DFT results

rev-vdW-DF2 run on Ba2Ni5Ge4 [C2/m], -0.8% biaxial strain in the (010) plane finished: DOS within ~0.4 eV of EF = 0.592 states/eV per atom
r2SCAN run on ordered CoSn0.5Si0.5 [No. 44] finished: DOS within ~0.4 eV of EF = 0.557 states/eV per atom
PET-OMat-S (machine-learned potential) run on IrPtGe2 [No. 31], biaxial ε∥ = +0.8%, (001) plane finished: atomic volume = 16.5 A^3/atom
PBEsol run on Cd4SnGeSi2N8 [P1], on the lattice of Zn4SnGeSi2N8 finished: computed min. direct gap = 1.746 eV
PBEsol run on AgInSTe [No. 24] finished: largest Ag–ligand distance in the first coordination shell = 2.761 angstrom
PBEsol run on K4AlTaCl12 [No. 166], biaxial ε∥ = +1.6%, (10-10) plane finished: computed min. direct gap = 1.306 eV
PBEsol run on GaSc3O6 [No. 146], biaxial ε∥ = -1%, (0001) plane finished: atomic volume = 10.9 A^3/atom
PBE+U run on Sr2IrNiO6 [No. 87] finished: atomic volume = 12.6 A^3/atom
r2SCAN run on FeSe [No. 67], P = 1 GPa finished: DOS within ~0.4 eV of EF = 0.402 states/eV per atom, largest on-site spin moment = 2.629 μB
PBE run on HgTe [No. 181] (remark: doubtful) finished: DOS within ~0.2 eV of EF = 0.051 states/eV per atom
PBE run on SrMgCuAs2 [No. 156] finished: atomic volume = 23.3 A^3/atom
PBE run on Ru2FeSi [Fm-3m] (remark: doubtful) finished: DOS within ~0.2 eV of EF = 0.662 states/eV per atom, mean carrier speed at the Fermi energy = 3.296 10⁵ m/s, largest on-site spin moment = 2.933 μB; vs observed: ordered moment = 3.7 μB (Heusler, L21/B2, for Fe, 4.2 K)
r²SCAN+rVV10 run on ordered Sn0.3Si0.7 [No. 160] (remark: doubtful: the gap is so narrow that the bands may be inverted) finished: directionally averaged hole effective mass (harmonic mean) = 0.163 m₀
rev-vdW-DF2 run on In8WSSe6 [No. 156] (remark: doubtful: it includes the strain energy of another functional's geometry) finished: ΔHf = -0.20 eV/atom
rev-vdW-DF2 run on senarmontite (Sb2O3) finished: electron band mass = 0.56 m₀
r²SCAN+rVV10 run on Ga2TeSe [P63mc], -1.5% biaxial strain in the (0001) plane finished: computed min. direct gap = 1.188 eV; vs observed: GaTe0.5Se0.5 (alloy, monoclinic, C2/m): band gap = 1.8 eV (nanostructure, photoluminescence)
PBEsol run on Zn3PSb [No. 25], biaxial ε∥ = -1.2%, (001) plane (remark: doubtful) finished: E(ε) − E(0) = 2.155 meV per atom
HSE06@PBE run on ordered Ge2.5Si0.5N4 [No. 82] finished: computed E_gap = 3.77 eV
PET-MAD-S 1.6 (machine-learned potential) run on Al5GaN6 [No. 157] finished: ΔHf = -1.49 eV/atom
PBEsol run on Ga2AlPAs2 [No. 119] (remark: without LO-TO splitting) finished: highest phonon wavenumber at q = 0 (without LO–TO splitting) = 387 1/cm
PBE run on BaSrIrO4 [No. 107], -4.5% [100] uniaxial strain, lateral dimensions fixed finished: DOS within ~0.2 eV of EF = 0.360 states/eV per atom, uniaxial stress (tension positive) = -9.934 GPa
r2SCAN run on InGaPAs [No. 160], biaxial ε∥ = +1.2%, (0001) plane finished: ε⊥ (normal to the (0001) plane) = -0.636 %
WC run on BiSnSbS4, nanosheet (remark: doubtful) finished: ionization potential = 5.84 eV
PBE run on Ga3P2As [No. 44] finished: computed E_gap = 1.03 eV